Computed values

formula  space group  system  experiment  theory  remark  net magnetic moment [μB per atom]
CoPdAg2In  P3m1, No. 156  (0001) plane strained biaxially by +0.8%  -  PBEsol+SOC  -  0.39
Cu2NiPbO4  P2/m, No. 10  -  -  PBEsol+SOC  not the ground state  0.25
B19 TiAu  -  under biaxial strain of +1.5% in the (001) plane, other dimensions fixed  -  AM05  -  0.23
MnFe2Al3  Cmmm, No. 65  -  -  hybrid DFT (HSE06)  doubtful: the cells may be in different spin or electronic states, so their differences needn't come from the stated change  0.04
Zn2MnI6  P-31m  -  -  DFT (r2SCAN)  -  0.56
Co2NiAl2  R3m, No. 160  -  -  AM05  -  0.40
CrBr2Cl  P1, No. 1  -  -  rVV10  -  0.75
CrCo3Ni  Cm, No. 8  -  -  mBEEF  -  1.56
V2S3Te  P3m1, No. 156  in the unit cell of Ge2S3Te  -  hybrid DFT (HSE06)  -  0.42
TiNiGe  F-43m  on the lattice of TiNiSn  -  rSCAN  -  0.00
KRuO3  P2_1/m, No. 11  -  -  hybrid DFT (HSE06)  -  0.20
hexagonal Mn3Ge  P6_3/mmc, No. 194  (0001) plane strained biaxially by +0.8%  unstrained Mn3Ge (D0_22, I4/mmm): saturation moment per atom 0.23 μB (298 K, composition Mn3.4Ge)  LDA (VWN)  -  2.10
hcp Co  P6_3/mmc, No. 194  -  saturation moment per atom 1.7 μB (0 K)  DFT (LDA)  -  1.61
NaFePb2O6  R3, No. 146  -  -  DFT-PBEsol  -  0.15
Ti2Cu3Ga  P4/mmm, No. 123  in the unit cell of Ti2Ru3Ga  -  rVV10  -  0.18
SrVF6  R-3m, No. 166  (11-20) plane strained biaxially by -1%  -  DFT (r2SCAN)  -  0.12
La2CrMoO8  C2, No. 5  +3% strain along the [001] axis, no transverse cell relaxation  -  hybrid DFT (HSE06)  -  0.17
NaMnSe2  I-4m2, No. 119  -  -  DFT (LDA)  -  1.00
Ta2W2Co  I4/mmm, No. 139  -  -  DFT-PBEsol  not the ground state  0.13
MnGaSn  I4mm  +1% biaxial strain in the (001) plane  -  mBEEF  -  0.00
FeB  Cmcm, No. 63  -  FeB (Pnma): net moment 0.55 μB/atom (from magnetic isotherms, on a polycrystal)  r2SCAN+rVV10  -  0.95
VPtS3Te  P3m1, No. 156  in the unit cell of SnPtS3Te  -  rVV10  -  0.21
VCrPt4  Pmmm, No. 47  -  -  DFT (r2SCAN)  doubtful  0.24
HfZrMoCo  P4mm  -  -  SCAN  -  0.10